DFT results

When BiAg₂SrF₈ [P1̄] is calculated with r²SCAN+SOC (remark: doubtful: the average over energy may be far from the value at the Fermi level itself, and can even change the other way), the electronic DOS in a window of about ±0.4 eV centered on the Fermi energy is 0.489 states/eV per atom.
We ran PET-MAD-S 1.6+D3(BJ) (machine-learned potential) on zirconium monotelluride (ZrTe) [P4/nmm] and found that its cell volume per atom is 25.3 Å^3/atom. In experiments on ZrTe (P-6m2), the volume is 23.68 Å³/atom (diffraction).
When Sn₅GaAu₄Pt₂ [P1] (pair arrangement: intermediate) is calculated with HSE06, the electronic DOS in a window of about ±0.4 eV centered on the Fermi energy is 0.304 states/eV per atom.
We ran HSE06 on Y₆Se₂S₃ [P1̄] and found that its electronic DOS in a window of about ±0.4 eV centered on the Fermi energy is 0.491 states/eV per atom.
We ran r²SCAN+SOC on a Vac_Si⁰ center (site 4 of 4) in Pd₃IrNb₄Si₄ [Pm] (24-site supercell) and found that its electronic DOS in a window of about ±0.4 eV centered on the Fermi energy is 0.501 states/eV per atom.
We ran HSE06 on a N_S center in Sc₂S [P6₃mc] (1/8 substitution) (remark: doubtful: the cell isn't fully relaxed) and found that its ΔE_sub is 0.26 eV.
When a La_Pd⁰ center in PdLa₃ [Cmcm] (24-site supercell) is calculated with vdW-DF2, the electronic DOS in a window of about ±0.4 eV centered on the Fermi energy is 1.378 states/eV per atom.
We ran r2SCAN on a sheet of NiCO₅ [P1] (2L) (remark: doubtful: the run may have ended in a false, metastable or unconverged electronic or spin state) and found that its E_vac − EF is 5.11 eV.